Q: What does PBEsol give for PdNa2C2 (P-3m1) ((0001) biaxial strain, ε = +1.2%)?
A: The volume is 18.4 Å³/atom.

Task: estimate the LDA result for RhRu (C2) ((010) biaxial strain, ε = +0.5%).
Answer: density of states within about 0.2 eV of the Fermi level 0.980 states/eV per atom

Task: estimate the LDA result for Al2YBN4 (P3m1) (remark: doubtful: it includes the strain energy of another functional's geometry).
Answer: formation energy -0.82 eV/atom

Task: estimate the PBEsol result for InSbPAs (Pmm2) ((010) biaxial strain, ε = -1.5%).
Answer: lattice constant a 3.921 Å, lattice constant b 5.583 Å, lattice constant c 4.007 Å, density 6.484 g/cm³, mean distance to the nearest neighbour 2.729 Å and shortest distance from P to its first shell of neighbours 2.750 Å

Task: estimate the PBE result for Mg3ZnTe4 (Pm-3m).
Answer: formation energy -0.64 eV/atom

Task: estimate the PET-MAD-S 1.6+D3(BJ) (machine-learned potential) result for InS (P-6m2) (remark: without LO-TO splitting).
Answer: highest zone-center phonon frequency 304 cm-1
Experiment gives InS (Pnnm) a highest zone-centre phonon of 317.6 cm⁻¹ (single crystal, 300 K, Raman scattering).

Q: What does SCAN give for dhcp Al (P63/mmc)?
A: The density of states within about 0.2 eV of the Fermi level is 0.387 states/eV per atom and the mean Fermi velocity is 13.40 10⁵ m/s.

Task: estimate the PET-MAD-S 1.6+D3(BJ) (machine-learned potential) result for In2SeS (P-6m2) (at 1.5 GPa).
Answer: volume 26.6 Å³/atom

Q: What does RPBE give for Pb2SbF (P4/mmm)?
A: The volume is 29.6 Å³/atom.

Q: What does PBEsol give for In2Sc2BN5 (Cm) (remark: doubtful)?
A: The mean electronic relative permittivity is 8.484 and the long-wavelength refractive index (mean over directions) is 2.913.

Task: estimate the MACE-MPA-0 (machine-learned potential) result for TiSiO4 (C2) (under uniaxial strain of +3% in the [001] direction).
Answer: volume 19.0 Å³/atom

Q: What does PET-MAD-S 1.6 (machine-learned potential) give for ZnGaInO4 (R3m)?
A: The volume is 11.6 Å³/atom.

Task: estimate the PBE result for half-Heusler NiTiSi.
Answer: mean electron effective mass 0.90 m_e

Task: estimate the PBEsol result for Ni7Cu (Fm-3m).
Answer: net magnetic moment 0.48 μB/atom

Task: estimate the PBEsol result for HgCdTe2 (R3m).
Answer: energy relative to the P-6m2 structure -149.1 meV/atom

Task: estimate the PET-OMat-S (machine-learned potential) result for zinc blende FeN (+1.6% [110] uniaxial strain, lateral dimensions fixed).
Answer: lowest optical phonon at the zone centre (negative if imaginary) 587.9 cm⁻¹

Q: What does HSE06@PBE give for beta-GaS ((0001) biaxial strain, ε = +2%)?
A: The theoretical band gap is 1.94 eV.
When unstrained GaS (P63/mmc) is measured, the band gap is 2.5 eV.

Task: estimate the EAM (force field) result for CuNi2Co (P2/m) (-3.6% biaxial strain parallel to (010), zero out-of-plane strain).
Answer: energy relative to the unstrained cell 40.81 meV/atom and mean in-plane stress, positive in tension -17.73 GPa

Task: estimate the PBE+D3(BJ) result for WVS4 (P-6m2) (+1% biaxial strain in the (0001) plane).
Answer: net magnetic moment 0.13 μB/atom

Q: What does MACE-MPA-0 (machine-learned potential) give for Zn2Cd3MgO6 (P3m1) (ordered, space group P3m1, 12% unlike pairs)?
A: The formation energy is -1.51 eV/atom.

Task: estimate the MACE-MPA-0 (machine-learned potential) result for spinel CdY2Se4 (Fd-3m).
Answer: formation energy -1.54 eV/atom

Q: What does MACE-MPA-0 (machine-learned potential) give for L12 Ag3Au (Pm-3m)?
A: The formation energy is -0.04 eV/atom.

Task: estimate the SevenNet-0 (machine-learned potential) result for GeSn2N4 (R3m).
Answer: formation energy 0.14 eV/atom

Task: estimate the PBE result for Cu2In5 (I4/mmm) (at 4 GPa).
Answer: change in volume -6.883 %